First-principles data

rhombohedral Si5C4Sn (R3m, #160), at 3 GPa by DFT (LDA) -> density of states N(E) averaged over approximately E_F ± 0.2 eV 0.221 states/eV per atom
orthorhombic indium gallium antimonide (InGa3Sb4) (Pmm2, #25) by DFT-PBE -> frequency of the lowest Γ-point optical mode (negative values denote imaginary frequencies) 41.88 cm^-1
orthorhombic AlB5Sb6 (Amm2, #38) by PET-MAD-S 1.6+D3(BJ) (machine-learned potential) (remark: without LO-TO splitting) -> ω_max(Γ) 802 cm^-1
monoclinic In4PAs3 (Cm, #8) by GFN1-xTB (tight binding) -> frequency of the lowest Γ-point optical mode (negative values denote imaginary frequencies) 16.69 cm^-1
cubic nickel disilicide (Fm-3m, #225) by DFT-PBEsol (remark: without LO-TO splitting) -> ω_max(Γ) 330 cm^-1
Na3ScCl6 (P21/c), -0.8% biaxial strain in the (001) plane by DFT-PBE -> frequency of the lowest Γ-point optical mode (negative values denote imaginary frequencies) 32.55 cm^-1, average electronic part of the relative permittivity 2.877
Zr2Rh4AlSb (R-3m), +2% biaxial strain in the (0001) plane by DFT-PBE -> calculated bandgap 0.00 eV
Ti4CN3 (Cmmm), -0.5% biaxial strain in the (100) plane by DFT-PBEsol -> density of states N(E) averaged over approximately E_F ± 0.2 eV 0.350 states/eV per atom, strain-induced change in total energy 0.992 meV atom⁻¹, average in-plane normal stress (+ tensile, − compressive) -3.192 GPa
spinel trisilicon tetranitride by non-SCC DFTB (tight binding) -> volume 9.3 A^3/atom [expt.: Si3N4 (P63/m): volume = 10.39 Å³/atom (200 K, diffraction)]
C15 CaIr2 (Fd-3m) by MACE-MPA-0 (machine-learned potential) -> formation energy per atom -0.46 eV per atom
Mg2AuCu3 (R-3m), -0.75% biaxial strain in the (0001) plane by DFT-PBE -> volume 15.6 A^3/atom
tetragonal strontium titanium niobium oxide (Sr2TiNbO6) (P4/mmm, #123) by DFT (LDA) -> density of states N(E) averaged over approximately E_F ± 0.2 eV 0.189 states/eV per atom
Mg2CdCaSe4 (Cm) by DFT-r2SCAN -> volume 29.1 A^3/atom
monoclinic indium gallium aluminum oxide (In2GaAlO6) (Cm, #8), -3.6% biaxial strain in the (100) plane, other dimensions held by DFT (LDA) -> electron band mass 0.25 mₑ
perovskite potassium zinc trifluoride (Pm-3m, #221) by DFT-PBE -> electron band mass 0.45 mₑ
cubic cesium tungsten nitride (CsW2N6) (Fd-3m, #227), on the lattice of CsW2O6 by DFT-PBE -> density of states N(E) averaged over approximately E_F ± 0.4 eV 0.941 states/eV per atom
wurtzite zinc monoselenide, +0.8% uniaxial strain along [0001] by DFT-PBE -> strain-induced change in total energy 0.427 meV atom⁻¹, stress along the uniaxial loading direction (positive for tension) 0.785 GPa
tetragonal scandium indium aluminum nitride (Sc2InAl2N5) (I4/mmm, #139), -2% uniaxial strain along [001] by DFT-PBEsol -> hole effective mass m_h* harmonically averaged over directions 0.339 mₑ, strain-induced change in total energy 4.218 meV atom⁻¹, stress along the uniaxial loading direction (positive for tension) -6.517 GPa
tetragonal Co3TeF12 (I4/mmm, #139) by PBE+U -> formation energy per atom -2.24 eV per atom
hexagonal tin germanide (SnGe) (P6_3mc, #186), at 4.5 GPa by AM05 (remark: doubtful: it includes the strain energy of another functional's geometry) -> enthalpy relative to the zinc-blende phase 15.88 meV atom⁻¹
orthorhombic Ag5SbS4 (Cmc2_1, #36) by PET-OMAD-S (machine-learned potential) -> volume 19.9 A^3/atom [expt.: volume = 21.06 Å³/atom (diffraction)]
HfZrSi2O8 (I-4m2), +1.5% biaxial strain in the (001) plane by DFT-PBEsol -> strain-induced change in total energy 5.392 meV atom⁻¹, average in-plane normal stress (+ tensile, − compressive) 5.419 GPa
Li2TaNbO6 (R3) by DFT-PBE (remark: doubtful) -> electron band mass 1.43 mₑ
hexagonal aluminum niobium carbide (AlNbC2) (P6_3mc, #186) by DFT-PBEsol -> density 4.647 g/cm³, mean distance to the closest neighbouring atom 2.023 Å, a-axis length 3.442 Å, lattice parameter c 10.03 Å, mean bond length between the Nb site and its 4 nearest neighbours 2.038 Å
monoclinic mercury zinc selenide (HgZnSe2) (P2, #3) by DFT-PBEsol -> average distance from the Se site to its first coordination shell 2.565 Å
rhombohedral Hf2Zr2C3N (R3m, #160) by MACE-MPA-0 (machine-learned potential) -> volume 12.6 A^3/atom
rhombohedral nickel dichloride (R-3m, #166), on the lattice of NiBr2 by rev-vdW-DF2 -> electron band mass 1.51 mₑ
tetragonal Li-Nd-Ag-Bi compound LiNd2AgBi4 (P-4m2, #115) by PET-OMat-S (machine-learned potential) -> volume 27.9 A^3/atom
tetragonal bismuth ruthenium oxide (BiRuO3) (P4mm, #99) by DFT-PBEsol (remark: doubtful: it includes the strain energy of another functional's geometry) -> formation energy per atom -0.87 eV per atom
ZrCoBi (F-43m), -1.5% uniaxial strain along [110] by DFT-PBEsol -> low-frequency dielectric constant 29.0
orthorhombic Ti-W compound TiW (Cmme, #67) by DFT-PBE -> volume 16.5 A^3/atom
trigonal Ga2AlAs2Sb (P3m1, #156) by DFT-PBEsol -> formation energy per atom -0.26 eV per atom